Computed values

GeO₅Sc₂Sn (P3m1) / LDA (VWN) (remark: doubtful: the gap is so narrow that the bands may be crossed or inverted) / calculated energy gap: 0.1 eV
MgAgAs-type GePtTi, +2.4% shear deformation between [001] and [110] / LDA / calculated energy gap: 0.8 eV
Zr4HfAlN6 (C2/m), +1% biaxial strain in the (001) plane / r2SCAN / near-Fermi-level density of states (DOS, window half-width ≈ 0.4 eV): 0.255 states/eV per atom / ΔE vs. the undeformed cell: 2.948 meV/atom / avg. in-plane stress (+ = tension): 3.654 GPa
C₆H₁₆ClN (P31c), 1 GPa / CAM-B3LYP / calculated energy gap: 10.4 eV
Mo₈Nb (I4/mmm) / MACE-MPA-0 (machine-learned potential) / isotropic shear modulus μ (Hill approximation): 107.9 GPa / E_Hill: 289.6 GPa / elastic constant C11: 526.2 GPa / elastic constant C12: 197.2 GPa / elastic constant C13: 192.5 GPa / elastic constant C33: 523.2 GPa
zinc-blende BeSe (F-43m) / HSE06 / calculated energy gap: 3.5 eV; vs measured: band gap = 4.2 eV
NiNb2O6 (Cmmm) / SevenNet-0 (machine-learned potential) (remark: not the ground state; without LO-TO splitting) / ω_max(Γ): 782 cm^-1; vs measured: NiNb2O6 (columbite, orthorhombic, Pbcn): highest zone-centre phonon = 882 cm⁻¹ (powder, 300 K, micro-Raman)
Mo2SSeTe2 (P3m1) / HSE06+D3(BJ) / calculated minimum vertical band gap: 1.383 eV